Calculated properties

Formula & Symmetry & System & Functional & Remark & top zone-centre optical mode [cm^-1] & experiment \\
\hline
PtSn$_{2}$S$_{3}$Se$_{3}$ & P3m1, #156 & -1.2% uniaxial strain along [0001] & PET-OMat-S+D3(BJ) (machine-learned potential) & without LO-TO splitting & 320 & - \\
omega-phase Ti & - & - & PET-MAD-S 1.6 (machine-learned potential) & without LO-TO splitting & 217 & - \\
CoPt8 & I4/mmm & +1.5% biaxial strain in the (001) plane, other dimensions held & SevenNet-0 (machine-learned potential) & without LO-TO splitting & 127 & - \\
AlGa$_{2}$BP$_{4}$ & R3m, #160 & - & DFT (PBEsol) & without LO-TO splitting & 718 & - \\
PtW & Pmma, #51 & - & HSE06 hybrid DFT & without LO-TO splitting & 192 & - \\
ZnCd$_{2}$MgSO$_{3}$ & Pm, #6 & - & r2SCAN meta-GGA & without LO-TO splitting & 534 & - \\
Pt4Pd3In & I4/mmm & on the lattice of Pt4Pd3Al & SevenNet-0 (machine-learned potential) & without LO-TO splitting & 171 & - \\
GaCoRuTi & F$\bar{4}$3m, #216 & - & r2SCAN meta-GGA & without LO-TO splitting & 265 & - \\
WScN$_{3}$ & Pmc2$_{1}$, #26 & - & PET-MAD-S 1.6 (machine-learned potential) & without LO-TO splitting & 921 & - \\
NiIrNa$_{2}$ & R3m, #160 & - & rVV10 & without LO-TO splitting & 210 & - \\
rhombohedral WS$_{2}$ & - & -0.8% uniaxial strain along [1-100] & optB88-vdW & without LO-TO splitting & 426 & WS2 (P63/mmc): highest zone-centre phonon 438 cm⁻¹ (at 300 K, by infrared reflectance, on a pressed pellet) \\
MgHfF6 & C2/m & - & r²SCAN+D3(BJ)-ATM & without LO-TO splitting & 662 & - \\